First-principles data

Compound & Symmetry & Functional & Result & experiment \\
\hline
orthorhombic Ca₂CuO₃ (dicalcium cuprate) & Immm & AM05 & spin moment of Cu 0.00 μB & ordered moment 0.09 μB (quasi one-dimensional corner-sharing Cu-O chain structure, single crystal, for Cu, zero-field muon spin relaxation) \\
skutterudite rhodium triarsenide & - & DFT-HSE06 & theoretical band gap 0.00 eV & - \\
cubic gadolinium oxide & - & DFT-r2SCAN & formation energy -3.72 eV/atom & formation enthalpy -1819.6 kJ/mol (298.15 K) \\
orthorhombic Bi₂I₄O₁₃ & P2₁2₁2₁ & SCAN & theoretical band gap 3.44 eV & - \\